First-principles data

LaGeBO5 stillwellite (space group P31, #144) / an optimally tuned hybrid with spin-orbit coupling / theoretical band gap: 7.23 eV
ZnGa2GeN4 (space group I-42m, #121) / evGW0 / theoretical band gap: 3.42 eV [experiment: ZnGa2GeN4 (alloy, P63mc): band gap 3.02 eV]
HgCd2Te3 (space group Cc) / B3LYP / theoretical band gap: 0.92 eV
RbLiZnTe2 (space group I-4m2, #119) / DD-r2SCANH with spin-orbit coupling / theoretical band gap: 2.82 eV
Sb2As3Se9 (space group P21/c, #14) / DFT-HSE06 / theoretical band gap: 1.69 eV
LiBaScS3 (space group Cmcm, #63) / DD-r2SCANH with spin-orbit coupling / theoretical band gap: 2.86 eV
Ca3V2O8 (space group C2/m, #12) / DFT-HSE06 / theoretical band gap: 5.16 eV [experiment: Ca3V2O8 (R3c): optical gap 3.5 eV (fundamental absorption boundary, optical absorption)]
Ca3AlAs3 (space group Pnma, #62) / DFT-HSE06 / theoretical band gap: 1.35 eV